DFT results

monoclinic Pd2PtAl2 (C2, monoclinic)
functional: r2SCAN
volume: 15.2 Å³/atom

tetragonal VCr2Mn3 (P4/mmm, tetragonal)
functional: r2SCAN
volume: 11.1 Å³/atom

tetragonal ordered Hf0.5Ti0.5Zn2Al3 (I-42m, tetragonal)
functional: PET-MAD-S 1.6 (machine-learned potential)
volume: 16.7 Å³/atom

tetragonal Sr2ZrPdO6 (P4/mmm, tetragonal), P4/mmm ordering, 67% unlike pairs
functional: PBEsol
volume: 13.1 Å³/atom

orthorhombic Co2Ni3Cu2Al7 (Amm2, orthorhombic)
functional: r2SCAN
volume: 11.9 Å³/atom

hexagonal BaTiAs2 (P63/mmc, hexagonal)
functional: SevenNet-l3i5 (machine-learned potential)
volume: 26.0 Å³/atom

tetragonal Cu3Sn2Sb (P4/mmm, tetragonal)
functional: PBEsol
volume: 18.2 Å³/atom

rhombohedral CuInSn2O6 (R3, rhombohedral)
functional: r2SCAN
volume: 12.4 Å³/atom

monoclinic Ba2Zn2Sn (C2/c, monoclinic)
functional: r2SCAN
volume: 30.7 Å³/atom

rhombohedral Rh4CuAl3 (R-3m, rhombohedral)
functional: r2SCAN
volume: 13.1 Å³/atom

tetragonal Ca2Lu2O5 (P4/mmm, tetragonal)
functional: PBEsol
volume: 15.0 Å³/atom

cubic ordered HfZrMo0.75W0.25Ir (P-43m, cubic), biaxial ε_∥ = -1.5%, (001) plane
functional: r2SCAN
volume: 17.4 Å³/atom

trigonal CaMgCu2As2 (P-3m1, trigonal)
functional: optPBE-vdW
volume: 18.7 Å³/atom

cubic Hf3Al (Pm-3n, cubic)
functional: HSE06
volume: 20.8 Å³/atom

trigonal In2Hf3N4 (P-3m1, trigonal)
functional: PBEsol
volume: 13.4 Å³/atom

InBi (P4/mmm), at 2 GPa
functional: r2SCAN
volume: 28.6 Å³/atom
expt.: InBi (P4/nmm) at ambient pressure: volume = 29.88 Å³/atom (diffraction)

monoclinic Y4Sb3Bi (P2/c, monoclinic)
functional: r2SCAN
volume: 30.4 Å³/atom

orthorhombic TaNb2MoW12 (Fmmm, orthorhombic)
functional: HSE06
volume: 16.1 Å³/atom

monoclinic ordered MgS0.5Se0.5 (C2/c, monoclinic)
functional: PBEsol
volume: 18.8 Å³/atom

tetragonal NbF4 (I4/mmm, tetragonal), biaxial ε_∥ = +2%, (001) plane
functional: HSE06+D3(BJ)
volume: 13.9 Å³/atom

orthorhombic HfO3 (Cmcm, orthorhombic), biaxial ε_∥ = -0.5%, (010) plane
functional: rev-vdW-DF2
volume: 11.7 Å³/atom

La4TiZrO10 (Amm2)
functional: MACE-MPA-0 (machine-learned potential)
volume: 17.4 Å³/atom

orthorhombic ZrVS2 (Pmma, orthorhombic)
functional: PBEsol
volume: 15.1 Å³/atom

monoclinic In2Ge2O7 (C2/m, monoclinic), 9 GPa
functional: MACE-MPA-0+D3(BJ) (machine-learned potential)
volume: 12.4 Å³/atom
expt.: In2Ge2O7 (C2/m) at ambient pressure: volume = 12.54 Å³/atom (diffraction)